Simulation summary

formula	symmetry	system	theory	calculated minimum vertical band gap [eV]	lab value
wurtzite GaN	P63mc	+1% uniaxial strain along [11-20]	GW (G0W0@PBE)	2.980	unstrained GaN (P63mc): band gap 3.4 eV (bulk)
ferroelectric orthorhombic HfO2	-	+3% shear, axes [100] and [010]	PBE0@PBE	7.271	unstrained HfO2 (monoclinic, P21/c): smallest direct gap 5.61 eV (powder, 300 K, diffuse reflectance)
rhombohedral LaIn2BO6	R32, no. 155	-	HSE06@PBE	2.729	-
rhombohedral ScLiH2F2	R3m, no. 160	-	mBJ	4.826	-
monoclinic MgZnSi2O6	Cm, no. 8	+1% (100) biaxial strain	PBEsol	3.371	-
rhombohedral potassium yttrium sulfide KYS2	R-3m, no. 166	uniaxially strained by +0.5% along [11-20]	HSE06@PBE	4.181	-
Al5InTe3Se3	-	sheet	r²SCAN	2.114	-
trigonal LiNbO3	-	+1.5% (0001) biaxial strain	WC	3.516	unstrained LiNbO3 (R3c): smallest direct gap 3.9 eV (single crystal, 298 K, direct transition)